When Ruddlesden–Popper Sr3Ti2O7 (space group I4/mmm) is calculated with revTPSS, the calculated least direct gap is 2.30 eV. We ran PBE0 on Ba (space group Im-3m) and found that its elastic constant C33 is 11.0 GPa, its elastic constant C44 is 10.5 GPa and its elastic constant C66 is 10.5 GPa. Measurements on it find a C44 of 9.5 GPa (300 K, inelastic neutron scattering). When B2 thallium monobromide is calculated with B3LYP, the calculated band gap is 3.34 eV. In experiments on it, the band gap is 2.7 eV. We ran optB86b-vdW on Cr2SiO4 (chromous orthosilicate) (space group Fddd) and found that its spin moment of Cr is 2.61 μB. When tetragonal strontium acetylide is calculated with rVV10, the formation energy is -0.10 eV per atom. Experiment gives SrC2 (I4/mmm) a formation enthalpy of -75 kJ/mol (298 K). When Zn3P2S8 (space group P-4n2) is calculated with SCAN, the lattice constant a is 7.791 Å and the lattice constant c is 9.085 Å. As measured, Zn3P2S8 (P-4n2) has a = 7.823, c = 9.053 Å (diffraction). When WOF4 (tungsten(VI) oxytetrafluoride) (space group P-1) is calculated with DFT (r2SCAN), the lattice constant a is 5.090 Å, the lattice constant b is 8.671 Å, the lattice constant c is 8.700 Å, the cell angle α is 112.24 degrees, the cell angle β is 93.69 degrees and the cell angle γ is 93.70 degrees. We ran revPBE+D3 on orthorhombic zinc monoantimonide and found that its volume is 23.4 Å³ per atom. As measured, ZnSb (Pbca) has a volume of 24.41 Å³/atom (diffraction). We ran optB88-vdW on c-boron monophosphide and found that its volume is 11.8 Å³ per atom. In the lab, it shows a volume of 11.68 Å³/atom (diffraction). When Rh2O3 (space group R-3c) is calculated with MS2, the lattice constant a is 5.130 Å and the lattice constant c is 13.909 Å. When Rh2O3 (R-3c) is measured, a = 5.108, c = 13.81 Å (powder). We ran DFT (r2SCAN) on Li2EuGeS4 (space group I-42m) and found that its spin moment of Eu is 6.82 μB. When L21 Ni2MnIn is calculated with optB88-vdW, the magnetic moment is 1.04 μB per atom. When Ni2MnIn (Fm-3m) is measured, the saturation moment per atom is 1.143 μB (low-temperature magnetization). When RuIn3 (space group P42/mnm) is calculated with hybrid DFT (HSE06), the volume is 22.3 Å³ per atom. When akimotoite (magnesium metasilicate) is calculated with DFT (r2SCAN), the isotropic shear modulus is 136 GPa, the isotropic Young's modulus is 337 GPa, the isotropic Poisson's ratio is 0.238, the elastic constant C11 is 469 GPa, the elastic constant C13 is 82.1 GPa and the elastic constant C33 is 382 GPa. When it is measured, the shear modulus is 131 GPa (single crystal, Brillouin spectroscopy), the Poisson's ratio is 0.24 (akimotoite), the C11 is 457 GPa (single crystal, Brillouin spectroscopy at room conditions), the C13 is 70 GPa (ilmenite structure, 298 K) and the C33 is 382 GPa (ilmenite structure, 298 K). When MgSiO3 (phase not stated) is measured, the Young's modulus is 90 GPa (ceramic). When KEuSiS4 (space group P2_1) is calculated with rVV10, the volume is 25.3 Å³ per atom. Experimentally, it has a volume of 24.64 Å³/atom (170 K, diffraction). We ran vdW-DF2 on titanium tin carbide MAX phase and found that its volume is 16.0 Å³ per atom. When ThRh3 (space group Pm-3m) is calculated with hybrid DFT (HSE06), the volume is 17.1 Å³ per atom. Measurements on ThRh3 (Pm-3m) find a volume of 18.17 Å³/atom (diffraction). When CuAs2O4 (space group P42/mbc) is calculated with HSE06+D3, the elastic constant C33 is 176 GPa, the elastic constant C44 is 19.2 GPa and the elastic constant C66 is 31.4 GPa. We ran B3LYP on CdI2-type manganous iodide (on the r2SCAN+U+rVV10 structure) (remark: it relaxed far from the starting structure) and found that its calculated band gap is 3.32 eV. Experimentally, MnI2 (P-3m1) has a band gap of 4.4 eV (film, 1 layer, scanning tunnelling microscopy and spectroscopy). We ran DFT (PBE) on LiFePO4 (space group Pnma) and found that its spin moment of Fe is 3.30 μB. Measurements on it find an ordered moment of 4.09 μB (olivine, orthorhombic, for Fe, quoted from earlier work). We ran G₀W₀@r2SCAN on Bi3(TeO6)(BO3) (space group P6_3) (on the r2SCAN structure) and found that its calculated least direct gap is 4.64 eV. We ran MS2 on NASICON-type RbTi2(PO4)3 and found that its lattice constant a is 8.341 Å and its lattice constant c is 23.603 Å. Experiment gives RbTi2(PO4)3 (R-3c) a = 8.35, c = 23.43 Å (rhombohedral). When GaMo4S8 (space group F-43m) is calculated with r2SCAN0, the magnetic moment is 0.08 μB per atom. When wurtzite-derived zinc silicon nitride is calculated with revPBE, the formation energy is -0.62 eV per atom. When hafnium tin carbide MAX phase (space group P6_3/mmc) is calculated with PBE0, the formation energy is -0.83 eV per atom. When cubic Laves phase HoPt2 is calculated with vdW-DF3-opt2, the lattice constant a is 7.612 Å. Experiment gives it a = 7.591 Å (powder X-ray diffraction). When ZrAu2 (space group I4/mmm) is calculated with MACE-MPA-0 (a learned potential that was trained on PBE), at its own relaxed structure and not DFT's, the formation energy is -0.58 eV per atom. When RbBiGeS4 (space group P2_1/c) is calculated with LAK, the calculated band gap is 2.66 eV. Experimentally, RbBiGeS4 (monoclinic) has a band gap of 2.23 eV. When Ba2V2Te2O11 (space group P2_1/m) is calculated with B3LYP, the volume is 17.3 Å³ per atom. Experiment gives it a volume of 16.18 Å³/atom (293 K, diffraction). When FeB-type manganese monoboride (space group Pnma) is calculated with r2SCANh, the lattice constant a is 5.560 Å, the lattice constant b is 2.942 Å and the lattice constant c is 4.112 Å. As measured, MnB (Pnma) has a = 5.58, b = 2.98, c = 4.15 Å (room-temperature XRD, on the paper's own axes). We ran revTPSS on β-iron monoboride (space group Pnma) and found that its spin moment of Fe is 1.22 μB. Experiment gives it an ordered moment of 1.1 μB (for Fe, 4 K, magnetisation). We ran r2SCAN0 on Ba2GdInTe5 (space group Cmc2_1) and found that its calculated band gap is 2.34 eV.